Computed values

## GaAlN2 (R3m), +3% biaxial strain in the (11-20) plane
GW (G0W0 from PBEsol) results
calculated E_g: 3.45 eV

## ZrRuP (Pnma), +1% uniaxial strain along [001]
r²SCAN results
a: 6.437 Å
b-axis length: 3.865 Å
unit-cell parameter c: 7.389 Å
crystal density: 8.067 g/cm3
mean nearest-neighbour distance: 2.516 Å
d_min(P–first shell): 2.400 Å
experiment: ZrRuP (Pnma): a = 6.417, b = 3.862, c = 7.322 Å (on the paper's own axes)

## zirconium disulfide (ZrS2), nanosheet, +4.8% in-plane uniaxial strain perpendicular to the shortest lattice vector
HSE06@PBE results
calculated lowest direct band-gap energy E_dir: 2.517 eV

## GeBiInSe4 (No. 119)
GGA-PBEsol results
density of states at the Fermi level: 0.235 states/eV per atom

## MgCaAsBr (No. 25)
PET-OMat-S (machine-learned potential) results
lowest zone-centre optic mode frequency (negative when imaginary): 60.39 1/cm

## SnSi3O8 (C2)
LDA results
calculated E_g: 3.42 eV

## AgCu2Bi (F-43m), on the lattice of AgCu2Sn
GGA-PBE results
DOS near E_F (about ±0.2 eV): 0.334 states/eV per atom
Fermi velocity averaged over the Fermi surface: 7.563 10⁵ m/s

## AlBN2 (No. 38)
LDA results
calculated lowest direct band-gap energy E_dir: 3.273 eV